Simulation summary

With rVV10, we obtain for antimonselite (Sb2Se3) (under uniaxial strain of -1% in the [001] direction) (remark: without LO-TO splitting) a maximum zone-center phonon frequency (no LO-TO splitting) of 205 cm⁻¹. Experiment gives Sb2Se3 (Pnma) a highest zone-centre phonon of 213 cm⁻¹ (at 300 K, by Raman spectroscopy, on a single crystal).
With DFT-PBEsol, we obtain for Hg1 S3 Se1 Zn3 [P3m1] (remark: doubtful: two programs disagree under PBEsol; without LO-TO splitting) a maximum zone-center phonon frequency (no LO-TO splitting) of 333 cm⁻¹.
Calculations on Nb3 V1 [P4/mmm] with DFT-PBEsol (remark: without LO-TO splitting) yield a maximum zone-center phonon frequency (no LO-TO splitting) of 238 cm⁻¹.
Calculations on CdSnO3 [Cmcm] with DFT (r2SCAN) (remark: without LO-TO splitting) yield a maximum zone-center phonon frequency (no LO-TO splitting) of 673 cm⁻¹.